Computed values

| Compound | Space group | Case | Theory | Result | lab value |
|---|---|---|---|---|---|
| InAl5P2As4 | P3m1 | at 0.5 GPa | HSE06 | change in volume -0.638 % | - |
| sodium thiophosphate | Pmn2_1, #31 | - | r2SCAN | calculated smallest direct gap 3.307 eV | Na3PS4 (P-421c): band gap = 4.05 eV (powder, UV-vis diffuse reflectance) |